With GGA-PBE, we obtain for a neutral As vacancy (site 1 of 2) in Al4As2SbP (R3m) (32-atom cell, from the pure elements) (remark: doubtful: it includes the strain energy of another functional's geometry) a defect formation energy of 3.40 eV. With SevenNet-0+D3(BJ) (machine-learned potential), we obtain for a neutral vacancy on the Mg sublattice (V_Mg) in MgSiO3 (#12) (relative to the pure elements, supercell of 30 atoms) a defect formation energy of 7.80 eV. With PET-MAD-S 1.6 (machine-learned potential), we obtain for D019 AlMg3 a maximum phonon frequency at Γ (simulation cell) of 286.0 1/cm. Calculations on the (100) CuNiCo surface (#12) (film thickness 18.3 Å) with GGA-PBEsol yield a mean distance to the closest neighbouring atom of 2.420 Å, a film thickness measured between the outermost atomic centers of 16.28 Å and a shortest interatomic contact of 2.351 Å. With GGA-PBEsol, we obtain for the (110) Al2NiCo surface (#123) (film thickness 8.0 Å) an electron work function of 4.91 eV. With GGA-PBE, we obtain for the (010) TiSiO4 surface (#65) (film thickness 12.5 Å) a calculated lowest direct bandgap of 1.107 eV. With WC, we obtain for Sn4Co8V3Ti (#221) (remark: doubtful: it includes the strain energy of another functional's geometry) an enthalpy of mixing ΔH_mix from the Fm-3m end members VCo2Sn and TiCo2Sn of 0.462 meV atom⁻¹. With GGA-PBEsol, we obtain for Heusler GaMnCo2 a unit-cell edge length a of 5.633 Å, a mass per unit volume of 9.011 g/cm³, a mean distance to the closest neighbouring atom of 2.439 Å and a shortest interatomic contact of 2.439 Å. In experiments on it, a = 5.764 Å (X-ray diffraction). With r²SCAN, we obtain for InGaBAlP4 (#6) a mass per unit volume of 3.749 g/cm³, a mean distance to the closest neighbouring atom of 2.208 Å, a unit-cell edge length a of 7.529 Å, a b-axis length of 3.747 Å, a cell length c of 11.49 Å and an interaxial angle β in the conventional cell of 108.9 degrees. Calculations on InGaSSe (R3m) with PET-MAD-S 1.6+D3(BJ) (machine-learned potential) yield a bulk elastic modulus of 34 GPa. Calculations on P substituting for Si (site 2 of 11) in Ge3Si11 (Cm) (1 in 22) with GGA-PBEsol (remark: doubtful) yield a calculated HOMO-LUMO energy gap ΔE_HL of 0.000 eV. With SevenNet-l3i5 (machine-learned potential), we obtain for the (001) B20 CoSi surface (#198) (film thickness 6.6 Å) a specific surface energy of 1.56 J m-2. With GGA-PBEsol, we obtain for Au replacing Pd (Au_Pd) in SnPd2Li (#225) (1-in-16 replacement) a density of states within about 0.4 eV of the Fermi energy of 0.401 states/eV per atom. Calculations on a nanosheet of Bi3SbTe6 (#6) (N = 2 layers) with HSE06@PBE yield a calculated energy band gap of 0.77 eV. Calculations on willemite-II Si3N4 with DFT-LDA yield a calculated maximum bandgap in the neighbourhood of the Fermi energy of 3.954 eV and a calculated HOMO-LUMO energy gap ΔE_HL of 3.954 eV. Measurements on Si3N4 (amorphous) find a band gap of 5.0 eV (298 K). With GGA-PBE, we obtain for the (11-20) surface of Ga3Al2NP4 (R3m) (5.6 Å film) (remark: doubtful: it includes the strain energy of another functional's geometry) a specific surface energy of 0.72 J m-2.